| Crystal | Symmetry | Case | Theory | Remark | Result | experiment |
|---|---|---|---|---|---|---|
| Ge3SiO8 | No. 5 | - | PBE | - | shortest distance from Si to its first shell of neighbours 1.635 Å; longest distance from Si to its first shell of neighbours 1.637 Å | - |
| RbTaO3 | No. 38 | - | r²SCAN | without LO-TO splitting | highest zone-center phonon frequency 541 cm⁻¹ | - |
| LuGa3O6 | R3 | - | PBEsol | doubtful | hole mass (harmonic mean over directions) 2.634 m_e | - |
| Ge3N4 | No. 159 | - | PBE | - | formation energy -0.03 eV per atom | Ge3N4 (phase not stated): formation enthalpy -61.9 kJ/mol, or -0.0917 eV/atom (298 K) |
| wurtzite CdTe | - | - | WC | - | volume 34.4 Å³ per atom | CdTe (F-43m): volume 34.01 Å³/atom (diffraction) |
| BaNb2Bi2O11 | R-3m | - | PBE | - | theoretical smallest direct gap 0.746 eV | - |
| K2PtC2 | P-3m1 | +2% uniaxial strain along [11-20] | PBE | doubtful | hole mass (harmonic mean over directions) 0.490 m_e | - |
| AgCuBr2 | No. 160 | under uniaxial strain of +1.5% in the [0001] direction | GFN1-xTB (tight binding) | - | mean electron effective mass 0.52 electron masses | - |
| SiGe | No. 164 | under uniaxial strain of -4.5% in the [0001] direction | PET-OMat-S (machine-learned potential) | - | volume 21.3 Å³ per atom | - |
| Sn4S3Te5 | Pm | - | r²SCAN | doubtful: it includes the strain energy of another functional's geometry | formation energy -0.22 eV per atom | - |
| CrB-type CaSi | - | P = 8 GPa | PBE | - | density of states within about 0.2 eV of the Fermi level 0.440 states/eV per atom | - |
| Sr2CaTa3O9 | No. 65 | - | MACE-MPA-0 (machine-learned potential) | without LO-TO splitting | highest zone-center phonon frequency 635 cm⁻¹ | - |
| Ti8CN3 | No. 21 | - | PBE | - | density of states within about 0.4 eV of the Fermi level 0.502 states/eV per atom | - |
| MgHgI4 | No. 115 | +1.5% (001) biaxial strain | PBE+D3(BJ) | - | lattice constant a 4.420 Å; lattice constant c 12.35 Å; density 5.040 g/cm³; mean distance to the nearest neighbour 2.795 Å; shortest distance from I to its first shell of neighbours 2.752 Å; longest distance from I to its first shell of neighbours 2.838 Å | - |
| rocksalt CsBr | No. 225 | -3% (001) biaxial strain | PBEsol+D3(BJ) | - | energy relative to the unstrained cell 13.15 meV/atom; mean in-plane stress, positive in tension -1.780 GPa | - |
| Pb3HfTi2O9 | No. 65 | P = 12 GPa | CHGNet 0.3.0 (machine-learned potential) | - | volume 12.4 Å³ per atom | - |
| CdNb2Se6 | P42/mnm | on the lattice of ZnNb2Se6 | PBE | - | mean distance to the nearest neighbour 2.529 Å; mean distance from the Cd site to its 6 nearest neighbours 2.704 Å | - |
| ZrTiO4 | No. 11 | - | PBE | - | mean electron effective mass 1.28 electron masses | - |
| PtIr3GeSi3 | No. 6 | - | MACE-MPA-0 (machine-learned potential) | - | formation energy -0.63 eV per atom | - |
| BaSrCl4 | No. 123 | - | PET-MAD-S 1.6 (machine-learned potential) | without LO-TO splitting | highest zone-center phonon frequency 206 cm⁻¹ | - |
| Re3V3Pt2 | No. 187 | - | PET-OMat-S (machine-learned potential) | - | shear modulus (Hill average) 56.06 GPa; Young's modulus (Hill average) 156.3 GPa; elastic constant C11 305.4 GPa; elastic constant C12 207.1 GPa; elastic constant C13 195.9 GPa; elastic constant C33 419.7 GPa | - |
| MgNi11O16 | No. 21 | - | PBE+U | - | volume 10.2 Å³ per atom | - |
| W2MoVS8 | No. 25 | under uniaxial strain of +1% in the [001] direction | GFN1-xTB (tight binding) | - | volume 16.7 Å³ per atom | - |
| Bi2STe2 | R3m | at 1.5 GPa | SevenNet-l3i5+D3(BJ) (machine-learned potential) | - | volume 29.3 Å³ per atom | Bi2STe2 (R-3m) at ambient pressure: volume 32.29 Å³/atom (diffraction) |
| WMo2N3 | No. 164 | - | r²SCAN | - | density 11.51 g/cm³; mean distance to the nearest neighbour 2.171 Å; lattice constant a 2.850 Å; lattice constant c 17.14 Å | - |
| Mn3RhN | No. 221 | P = 12 GPa | PBEsol | - | density of states within about 0.2 eV of the Fermi level 1.164 states/eV per atom | - |
| K2Te3 | No. 62 | - | BLYP | - | hole mass (harmonic mean over directions) 1.248 m_e | - |
| InScO3 | No. 194 | - | PBE | - | volume 13.1 Å³ per atom | - |
| Zr2HfC3 | P-3m1 | - | PBE | - | volume 12.9 Å³ per atom | - |
| Ru5Cu2Al3 | No. 10 | - | PET-OMat-S (machine-learned potential) | - | formation energy -0.19 eV per atom | - |
| Hf2ZrSiO8 | No. 38 | in the Hf2ZrTiO8 lattice | r²SCANh | - | theoretical band gap 4.56 eV | - |
| La2ScAlO6 | Fm-3m | - | PBEsol | - | theoretical smallest direct gap 3.163 eV | - |